{"formula": "In2PAs", "sg": "P-4m2", "xc": "GFN1-xTB (tight binding)", "C44 [GPa]": 23.96, "ν_VRH": 0.357, "calculated Vickers hardness (empirical relation) [GPa]": 2.879, "vL (polycrystal) [km/s]": 4.092, "transverse wave speed cT in a polycrystalline solid [km/s]": 1.931, "Debye characteristic temperature from elastic data [K]": 215.0}
{"formula": "octalithium stannate", "sg": "P6₃cm", "xc": "PET-OMat-S (machine-learned potential)", "C44 [GPa]": 51.07, "ν_VRH": 0.250, "vL (polycrystal) [km/s]": 6.542, "transverse wave speed cT in a polycrystalline solid [km/s]": 3.775, "Debye characteristic temperature from elastic data [K]": 575.8}
{"formula": "half-Heusler TaFeSb", "xc": "WC", "C44 [GPa]": 84.03, "ν_VRH": 0.285, "vL (polycrystal) [km/s]": 5.316, "transverse wave speed cT in a polycrystalline solid [km/s]": 2.916, "Debye characteristic temperature from elastic data [K]": 374.8}
{"formula": "C40 TaSi2", "sg": "P6422", "xc": "PET-OMAD-S (machine-learned potential)", "C44 [GPa]": 119.8, "ν_VRH": 0.213, "vL (polycrystal) [km/s]": 6.167, "transverse wave speed cT in a polycrystalline solid [km/s]": 3.724, "Debye characteristic temperature from elastic data [K]": 504.8, "expt.": "C44 = 143.7 GPa (resonant ultrasound spectroscopy), Poisson's ratio = 0.19 (295 K, resonant ultrasound), Debye temperature = 465 K (calorimetric, low-temperature specific heat)"}